{"compound": "Ag3In2Sn3", "space_group": "R-3m", "method": "WC", "cell volume per atom [Å^3/atom]": 22.7}
{"compound": "Mg₄Sn₃S₇", "space_group": "Imm2", "system": "external pressure of 1.5 GPa", "method": "r2SCANh", "cell volume per atom [Å^3/atom]": 20.5}
{"compound": "La₃Pt₃Bi₄", "space_group": "I-43d", "system": "biaxial ε_∥ = +1%, (001) plane", "method": "PBEsol", "cell volume per atom [Å^3/atom]": 26.0}
{"compound": "Cu4SnSb", "space_group": "P4mm", "method": "PBEsol", "cell volume per atom [Å^3/atom]": 15.6}
{"compound": "In₃GaN₃Sb", "space_group": "Amm2", "method": "r2SCAN+SOC", "cell volume per atom [Å^3/atom]": 18.6}
{"compound": "Co₃Cu", "space_group": "Pmmn", "method": "MACE-MPA-0 (machine-learned potential)", "cell volume per atom [Å^3/atom]": 11.2}
{"compound": "Sc₃NiGa₂Al₃", "space_group": "P-62m", "method": "SevenNet-l3i5 (machine-learned potential)", "cell volume per atom [Å^3/atom]": 17.3}
{"compound": "Rb4HfS4", "space_group": "I-42m", "system": "at 4 GPa", "method": "r2SCAN", "cell volume per atom [Å^3/atom]": 33.1}
{"compound": "Pb2Zn3STe4", "space_group": "R3m", "method": "r2SCAN", "cell volume per atom [Å^3/atom]": 32.5}
{"compound": "Ta", "space_group": "Pm-3n", "observed": "Ta (P-421m): volume 18.44 Å³/atom (295 K, diffraction)", "method": "SevenNet-l3i5 (machine-learned potential)", "cell volume per atom [Å^3/atom]": 18.7}
{"compound": "Ba₂MnP₂O₈", "space_group": "C2/m", "observed": "Ba2MnP2O8 (P21/c): volume 14.89 Å³/atom (diffraction)", "method": "HSE06", "cell volume per atom [Å^3/atom]": 16.6}
{"compound": "Ag₂HgGeSe₂Te₂", "space_group": "P1", "method": "PET-OMAD-S (machine-learned potential)", "cell volume per atom [Å^3/atom]": 27.9}
{"compound": "Hf₃Se₄Te₂", "space_group": "C2/m", "system": "external pressure of 1 GPa", "method": "rev-vdW-DF2", "cell volume per atom [Å^3/atom]": 25.9}
{"compound": "Hf₂NbMo₃", "space_group": "R-3m", "system": "biaxial ε_∥ = -1%, (0001) plane", "method": "PBEsol", "cell volume per atom [Å^3/atom]": 17.7}
{"compound": "LiHf₂Cl₆", "space_group": "P-31m", "method": "PET-OMat-S (machine-learned potential)", "cell volume per atom [Å^3/atom]": 22.0}
{"compound": "face-centered cubic Rn", "system": "initial structure: fcc", "method": "HSE06+D3", "cell volume per atom [Å^3/atom]": 76.8}
{"compound": "Y6IrO12", "space_group": "R-3", "system": "+3% uniaxial strain along [0001]", "method": "PBEsol", "cell volume per atom [Å^3/atom]": 13.4}
{"compound": "Co₂NiIn", "space_group": "P4/mmm", "method": "LDA", "cell volume per atom [Å^3/atom]": 12.1}
{"compound": "VPd₂Au", "space_group": "R-3m", "method": "HISS", "cell volume per atom [Å^3/atom]": 15.0}
{"compound": "Rh₃Co₄Ag", "space_group": "Pmm2", "method": "PBEsol", "cell volume per atom [Å^3/atom]": 12.5}
{"compound": "SrSnHf₂O₆", "space_group": "R3", "method": "MACE-MPA-0 (machine-learned potential)", "cell volume per atom [Å^3/atom]": 16.0}
{"compound": "Au4B", "space_group": "R-3m", "method": "PET-OMat-S (machine-learned potential)", "cell volume per atom [Å^3/atom]": 16.6}
{"compound": "fcc Ar", "space_group": "Fm-3m", "method": "optB86b-vdW", "cell volume per atom [Å^3/atom]": 36.9}
{"compound": "KLaSn₂O₆", "space_group": "P4/mmm", "method": "PBEsol", "cell volume per atom [Å^3/atom]": 13.4}